First-principles data

Formula & Symmetry & measured & Functional & Result \\
\hline
CsAgFeF$_6$ & C2/c & CsAgFeF6 (Pnma): volume = 16.27 Å³/atom (diffraction) & r2SCAN & cell volume per atom 17 Å³/atom \\
MgMnSi & P4/nmm & - & r²SCAN+rVV10 & cell volume per atom 17 Å³/atom \\
rhombohedral CsGeBr$_3$ & - & - & DD-r²SCANH with spin-orbit coupling & calculated band gap E$_g$ 2.0 eV \\
TiF$_3$ & Pm & - & r²SCAN+U & largest local moment 0.78 Bohr magnetons; magnetization 0.26 T; energetic preference for ferromagnetism over the lowest-lying alternative ordering 1 meV per magnetic atom \\
SrFeO$_2$Cl & Pnna & - & r2SCAN & largest local moment 3.43 Bohr magnetons; magnetization 0.00 T; energetic preference for ferromagnetism over the lowest-lying alternative ordering -446 meV per magnetic atom \\
U2Pt & Pnma & - & r2SCAN & cell volume per atom 21 Å³/atom \\
BaSiN2 & I222 & BaSiN2 (Cmce): optical gap = 4.1 eV (roughly, at an unstated temperature) & HSE06 & calculated band gap E$_g$ 2.9 eV \\
BiNbO$_4$ & I4$_1$/amd & BiNbO4 (phase not stated): density = 7.297 g/cm³ (from XRD lattice parameters) & r²SCAN+rVV10 & density ρ 6.52 g/cm^3; energy above the convex hull of competing phases 149 meV atom⁻¹; atomization energy per atom 5.66 eV per atom \\